* trigonal Hf1 N3 Ti2 (P-3m1): DFT-LDA (remark: doubtful: it includes the strain energy of another functional's geometry) formation energy -2.14 eV per atom
* hexagonal Al1 Ca1 Ge1 (P-6m2): MACE-MPA-0 (machine-learned potential) formation energy -0.44 eV per atom
* hexagonal Mo1 Re1 S8 W2 (P-6m2): r²SCAN+rVV10 (remark: doubtful: it includes the strain energy of another functional's geometry) formation energy -0.84 eV per atom
* tetragonal Al1 Nb1 O7 Sr3 (I4mm): DFT (PBEsol) formation energy -3.02 eV per atom
* monoclinic S1 Se7 Ti4 (Pm): PBE+D3(BJ) formation energy -1.03 eV per atom
* tetragonal O2 Sn1 Zn1 (P4/nmm): DFT-LDA (remark: doubtful: it includes the strain energy of another functional's geometry) formation energy -1.38 eV per atom
* ZrGeO4 (P-4m2): DFT-LDA formation energy -2.68 eV per atom
* trigonal Al1 Li1 O2 (P3m1): LAK (remark: doubtful: it includes the strain energy of another functional's geometry) formation energy -2.74 eV per atom; vs experiment: Al1 Li1 O2 (P41212): formation enthalpy = -1190 kJ/mol (298 K, Kubaschewski's thermochemical tables)
* Cs2LiInI6 (P4/mmm): DFT (PBEsol) formation energy -1.21 eV per atom
* monoclinic Mg3 Mn1 O4 (C2/m): DFT (PBEsol) formation energy -2.37 eV per atom
* SnGeSe2 (P4/mmm): DFT-LDA formation energy -0.30 eV per atom
* orthorhombic LaTaO4: DFT (PBE) formation energy -3.26 eV per atom
* monoclinic Al1 Ga1 Li2 O4 (Pc): DFT (r2SCAN) (remark: doubtful: it includes the strain energy of another functional's geometry) formation energy -2.62 eV per atom
* rhombohedral C5 Hf1 Nb3 W1 (R3m): DFT (PBEsol) formation energy -0.57 eV per atom
* InBPSb (Pmm2): DFT (PBEsol) formation energy 0.18 eV per atom
* Sr2TiPbO6 (P4/mmm): DFT (PBE) (remark: doubtful: it includes the strain energy of another functional's geometry) formation energy -2.32 eV per atom